DFT results

PET-OMat-S (machine-learned potential) run on BaV2O6 (C2/m) (remark: without LO-TO splitting) finished: highest phonon wavenumber at q = 0 (without LO–TO splitting) = 951 cm⁻¹
r²SCAN-L run on NbMo7 (#229) finished: average volume per atom = 16.1 Å³/atom
PET-OMAD-S (machine-learned potential) run on černýite (CCdTS), under uniaxial strain of +2.4% in the [001] direction finished: elastic strain energy = 1.488 meV/atom, uniaxial stress (tension positive) = 0.976 GPa
PBEsol run on Sr2AsCl (#166) finished: Debye temperature Θ_D from the average sound velocity = 232.8 K
PBEsol run on ordered MgSi0.5Ge0.5As2 (#82) (remark: doubtful) finished: average electron effective mass = 0.11 m0
CHGNet 0.3.0 (machine-learned potential) run on rock-salt thallium(I) bromide finished: average volume per atom = 39.1 Å³/atom [experiment: TlBr (Pm-3m): volume = 31.52 Å³/atom (diffraction)]
r²SCAN+D3(BJ) run on GePTe3 (#148), under biaxial strain of -1.5% in the (0001) plane (remark: doubtful: it relaxed to a cell whose proportions differ from the given one's by over 8%) finished: average volume per atom = 31.8 Å³/atom
r²SCAN+D3(BJ) run on magnesium metastannate (MgSnO3) (#11), under biaxial strain of +1.5% in the (001) plane (remark: without LO-TO splitting) finished: highest phonon wavenumber at q = 0 (without LO–TO splitting) = 756 cm⁻¹
PBEsol run on Fe2CoNiPd4P4 (I-42m), +4.5% shear strain between [100] and [001] finished: DOS within ~0.4 eV of E_F = 0.394 states/eV per atom, elastic strain energy = 3.994 meV/atom, shear stress τ = 2.373 GPa
r2SCAN run on thortveitite-type indium germanate, (001) biaxial strain, ε_∥ = +1.5%, ε_⊥ = 0 finished: lowest zone-center optical phonon frequency (negative if imaginary) = 53.76 cm⁻¹, mean electronic dielectric constant ε_∞ = 3.643, directionally averaged long-wavelength refractive index = 1.909
PBEsol run on Ru2NiAl3 (#65) finished: formation enthalpy = -0.71 eV/atom
SevenNet-0+D3(BJ) (machine-learned potential) run on dipotassium tellurate (K2TeO4) (#121) finished: bulk modulus B_0 = 19 GPa
PBEsol run on CuHg2AlS4 (I-4) finished: bulk modulus B_0 = 73 GPa
PET-OMat-S (machine-learned potential) run on BaSr2Mg2As4 (#12) finished: bulk modulus B_0 = 42 GPa
r2SCAN run on Sr2Cu2MgO2Se2 (#139) finished: formation enthalpy = -1.87 eV/atom
PBEsol run on Ru2Al3 (I4/mmm) finished: average volume per atom = 13.5 Å³/atom